First-principles data

* Al3BiGaN3 in P3m1: r2SCAN+rVV10 volume 14.8 Å³/atom
* LaYFe2Ge2Si4 in Amm2: DFT (PBEsol) density of states within about 0.2 eV of the Fermi level 0.420 states/eV per atom, shear modulus (Hill average) 68.61 GPa, Young's modulus (Hill average) 173.2 GPa, Poisson's ratio (Hill average) 0.262, longitudinal speed of sound in a polycrystal 5.955 km/s, transverse speed of sound in a polycrystal 3.382 km/s
* Br6Fr2InTl in Fm-3m: RS-DDH calculated smallest direct gap 4.022 eV
* Cl2Mg2S in P-3m1: CAM-B3LYP calculated band gap 8.11 eV
* S2Sc3 in R-3m, uniaxial strain ∥ [0001]: +2.4%: LAK density of states within about 0.2 eV of the Fermi level 0.778 states/eV per atom
* Br2SSr2 in R-3m: PET-OMAD-S+D3(BJ) (machine-learned potential) lowest optical phonon at the zone centre (negative if imaginary) 60.55 cm⁻¹
* MoN2 in P63/mmc, +2.4% uniaxial strain along [1-100]: HLE17 calculated smallest direct gap 1.012 eV
* Sr2GeO4 in I4/mmm, -1% biaxial strain in the (001) plane: DFT (PBEsol) lowest optical phonon at the zone centre (negative if imaginary) 130.9 cm⁻¹, mean electronic relative permittivity 4.082, long-wavelength refractive index (mean over directions) 2.020, birefringence (extraordinary less ordinary index) 0.001
* OS5Ti4 in C2: DFT (PBEsol) volume 15.7 Å³/atom
* Sr2Ta2O7 in Cmcm, at 20 GPa: DFT (r2SCAN) volume 12.2 Å³/atom; vs measured: Sr2Ta2O7 (Cmc21) at ambient pressure: volume 13.84 Å³/atom (diffraction)
* S2SnZn in R3m, at a pressure of 1 GPa: rVV10 volume 24.8 Å³/atom
* NbPt4 in I4/m: vdW-DF2 lowest optical phonon at the zone centre (negative if imaginary) 78.15 cm⁻¹
* CdSe2Sn in Pmmn: optPBE-vdW median energy of the optical transitions 2.414 eV
* AuBa2CoN in P4/mmm, at a pressure of 3 GPa: hybrid DFT (HSE06) volume 22.3 Å³/atom
* Br5ClGaGeRb in P1: DFT (PBEsol) highest zone-centre vibration of the computed cell 245.2 cm⁻¹
* chalcopyrite MgSiAs2 in I-42d, -1% biaxial strain in the (110) plane: PET-OMat-S+D3(BJ) (machine-learned potential) energy relative to the unstrained cell 1.058 meV/atom, mean in-plane stress, positive in tension -0.733 GPa
* Mn3Ga2Al in Cmmm, +3% shear strain between [010] and [001]: DFT (PBEsol) density of states within about 0.2 eV of the Fermi level 0.498 states/eV per atom, spin polarisation near the Fermi level -33.27 %, largest spin moment on one atom 2.426 μB, energy relative to the unstrained cell 4.177 meV/atom, shear stress 3.486 GPa
* Ti2Ru3Al in P4/mmm: DFT (r2SCAN) volume 14.0 Å³/atom
* AgF6NaPt in P312: DD-PBE0 calculated smallest direct gap 6.115 eV
* GeZn3Zr2 in Pmm2: WC density of states within about 0.2 eV of the Fermi level 0.423 states/eV per atom
* GaN6Sc4Y in Pmmm: hybrid DFT (HSE06) formation energy -1.64 eV/atom
* Cs3La3Te2S4 in P1: DFT-LDA (remark: doubtful) mean electron effective mass 0.72 m_e
* Mg8SeTe7 in P3m1: DFT (PBEsol) volume 32.4 Å³/atom
* As2Au2CaLa in P-3m1: hybrid DFT (HSE06) lowest optical phonon at the zone centre (negative if imaginary) 55.05 cm⁻¹
* CaF6VZn in P312: AM05 largest spin moment on one atom 2.691 μB
* GeS2 in P3_121: HISS volume 22.9 Å³/atom; vs measured: GeS2 (I-42d): volume 22.88 Å³/atom (diffraction)
* GeNbTa in Fmmm, uniaxial strain ∥ [001]: +1%: DFT (PBEsol) density of states within about 0.2 eV of the Fermi level 0.658 states/eV per atom, energy relative to the unstrained cell 1.395 meV/atom, uniaxial stress, positive in tension 2.570 GPa
* Co3Mn4Ni in P4/mmm: MACE-MPA-0 (machine-learned potential) volume 12.1 Å³/atom
* LaPb2PdSi in I4mm, constrained to the LaPdGe2Si lattice: PET-MAD-S 1.6 (machine-learned potential) (remark: without LO-TO splitting) highest zone-center phonon frequency 493 cm-1
* CdOSc2Zr in P4/mmm: hybrid DFT (HSE06) elastic constant C33 229.2 GPa, elastic constant C44 70.36 GPa, Poisson's ratio (Hill average) 0.240, longitudinal speed of sound in a polycrystal 6.023 km/s, transverse speed of sound in a polycrystal 3.522 km/s, elastic Debye temperature 448.1 K
* LaAuZnSb2 in P3m1: rVV10 formation energy -0.56 eV/atom
* Pb4MgS5 in R-3m, at 1 GPa: HISS (remark: without LO-TO splitting) highest zone-center phonon frequency 301 cm-1